DFT results

Q: What does SG4 give for orthorhombic NiGe2 [Pnnm]?
A: The mean atomic volume is 15.0 Å3/atom.

Task: estimate the revTPSS result for hexagonal Ir2SnGe [P-6m2] (1/1 superlattice).
Answer: mean atomic volume 17.6 Å3/atom

Q: What does PBEsol give for cubic Mo6AlPt [Pm-3] (1/1 superlattice)?
A: The mean atomic volume is 15.1 Å3/atom.

Q: What does HSE06 give for orthorhombic PtGe2 [Pnnm]?
A: The mean atomic volume is 17.5 Å3/atom.
Measurements on it find a volume of 17.39 Å³/atom (diffraction).

Task: estimate the SevenNet-0+D3(BJ) (machine-learned potential) result for tetragonal CuBSeS [P-4] (2/2 superlattice).
Answer: mean atomic volume 15.1 Å3/atom

Task: estimate the HSE06 result for rhombohedral Sc4AuAg2Cd [R-3m].
Answer: mean atomic volume 20.5 Å3/atom

Task: estimate the PBEsol result for Zr2PtCo3Si2Ge2 [Pmm2] (1 + 1 superlattice).
Answer: mean atomic volume 14.3 Å3/atom

Q: What does PBEsol give for tetragonal Sc4FeCo [I422]?
A: The mean atomic volume is 17.8 Å3/atom.

Task: estimate the SevenNet-l3i5 (machine-learned potential) result for monoclinic NbCrB3 [C2/m] (2/2 superlattice).
Answer: mean atomic volume 9.1 Å3/atom

Q: What does MACE-MPA-0 (machine-learned potential) give for monoclinic KSbSTe [P21/m]?
A: The mean atomic volume is 32.1 Å3/atom.

Task: estimate the r2SCAN result for Ti2SnC MAX phase [P63/mmc].
Answer: mean atomic volume 14.9 Å3/atom

Q: What does LDA give for orthorhombic CuInSeS [Pmm2] (1/1 superlattice)?
A: The mean atomic volume is 21.9 Å3/atom.

Task: estimate the SCAN+rVV10 result for rhombohedral TaSeS [R3m] (2/2 superlattice).
Answer: mean atomic volume 20.6 Å3/atom

Q: What does EAM (force field) give for cubic Ag3Pt [Pm-3m]?
A: The mean atomic volume is 15.9 Å3/atom.

Task: estimate the PBEsol result for TiTaRe4 [F-43m].
Answer: mean atomic volume 16.0 Å3/atom

Q: What does r2SCAN+rVV10 give for rhombohedral Zr2Fe3W [R-3m]?
A: The mean atomic volume is 15.6 Å3/atom.

Q: What does r2SCAN give for monoclinic Cs2Au2TeSe [C2/m] (2/2 superlattice)?
A: The mean atomic volume is 40.1 Å3/atom.

Task: estimate the PBEsol result for monoclinic PtAuIn3 [P2/m] (1/1 superlattice).
Answer: mean atomic volume 20.9 Å3/atom

Q: What does r2SCAN give for orthorhombic Cu3In [Pmmn]?
A: The mean atomic volume is 13.8 Å3/atom.

Q: What does SG4 give for hexagonal CdTe [P63/mmc]?
A: The mean atomic volume is 27.2 Å3/atom.
As measured, CdTe (F-43m) has a volume of 34.01 Å³/atom (diffraction).

Task: estimate the r2SCAN result for triclinic Bi2TaNbO8 [P-1] (2/2 superlattice).
Answer: mean atomic volume 13.3 Å3/atom

Task: estimate the PET-OMat-S (machine-learned potential) result for ZnSiSbAs [C2] (3 + 3 superlattice).
Answer: mean atomic volume 25.2 Å3/atom

Q: What does r2SCAN give for monoclinic SrAuSnPb [C2/m] (2/2 superlattice)?
A: The mean atomic volume is 29.2 Å3/atom.

Q: What does PBEsol give for tetragonal Co4Si [I4/m]?
A: The mean atomic volume is 10.3 Å3/atom.

Q: What does SOGGA give for trigonal Ca6Sn2O [P-3m1]?
A: The mean atomic volume is 25.6 Å3/atom.

Q: What does PET-MAD-S 1.6 (machine-learned potential) give for In8TeSeS2 [Pmm2] (2 + 2 superlattice)?
A: The mean atomic volume is 26.9 Å3/atom.

Q: What does MACE-MPA-0 (machine-learned potential) give for HfZrInN [P2/c] (2 + 2 superlattice)?
A: The mean atomic volume is 17.2 Å3/atom.

Q: What does PET-OMat-S (machine-learned potential) give for TiVN2 [R-3m] (2 + 2 superlattice)?
A: The mean atomic volume is 9.2 Å3/atom.

Task: estimate the HSE06 result for trigonal Zr2CuAsP [P3m1] (2/2 superlattice).
Answer: mean atomic volume 17.1 Å3/atom

Q: What does SevenNet-0 (machine-learned potential) give for Nb2V2CrMoAl2 [Pmn21] (2 + 2 superlattice)?
A: The mean atomic volume is 15.2 Å3/atom.

Q: What does PET-OMAD-S (machine-learned potential) give for tetragonal ScHfN2 [P4/mmm]?
A: The mean atomic volume is 11.2 Å3/atom.

Task: estimate the PBEsol result for full-Heusler Sr2AuBi.
Answer: mean atomic volume 30.3 Å3/atom